{"formula": "c-Hf₃N₄", "xc": "AM05", "bulk modulus [GPa]": 260, "experiment": "bulk modulus = 227 GPa (powder, compression measurements)"}
{"formula": "γ-Ge3N4", "sg": "Fd-3m", "xc": "optB86b-vdW", "volume [Å³ per atom]": 10.1}
{"formula": "rhombohedral Sb₂Te₃", "sg": "R-3m", "case": "after r2SCAN+rVV10 structural relaxation", "xc": "G0W0 from r2SCAN", "calculated band gap [eV]": 0.45, "experiment": "band gap = 0.3 eV (tetradymite, 298 K)"}
{"formula": "B2 TiCo", "sg": "Pm-3m", "xc": "MS2", "elastic constant C33 [GPa]": 287, "elastic constant C44 [GPa]": 97.1, "elastic constant C66 [GPa]": 97.1, "experiment": "C44 = 68 GPa (rectangular parallelepiped resonance)"}
{"formula": "malayaite (CaSnSiO₅)", "xc": "HSEsol", "calculated least direct gap [eV]": 5.57}
{"formula": "Na₅Al₃F₁₄", "sg": "P4/mnc", "xc": "r2SCAN", "calculated band gap [eV]": 7.75}
{"formula": "wüstite (FeO)", "xc": "revPBE+D3", "energy of formation [eV per atom]": -0.83, "experiment": "formation enthalpy = -272 kJ/mol (powder, tabulated thermochemical value)"}
{"formula": "cubic perovskite KZnF₃", "xc": "vdW-DF3-opt2", "elastic constant C33 [GPa]": 136, "elastic constant C44 [GPa]": 33.9, "elastic constant C66 [GPa]": 33.9, "experiment": "C44 = 38.1 GPa"}
{"formula": "LiFePO4", "sg": "Pnma", "xc": "HSE06+D3", "remark": "D3 may have made this false", "spin moment of Fe [μB]": 3.44, "experiment": "ordered moment = 3.8 μB (olivine, for Fe, neutron diffraction)"}
{"formula": "antifluorite Be₂C", "xc": "rev-vdW-DF2", "lattice constant a [Å]": 4.320, "experiment": "a = 4.34 Å (CaF2 type)"}
{"formula": "CsErZnTe₃", "sg": "Cmcm", "xc": "HSE06+D3", "lattice constant a [Å]": 4.297, "lattice constant b [Å]": 16.335, "lattice constant c [Å]": 11.380, "experiment": "a = 4.36, b = 16.706, c = 11.534 Å (153 K, diffraction, on the paper's own axes)"}
{"formula": "permingeatite (Cu₃SbSe₄)", "xc": "HSEsol", "calculated least direct gap [eV]": 0.21, "experiment": "band gap = 0.31 eV (298 K)"}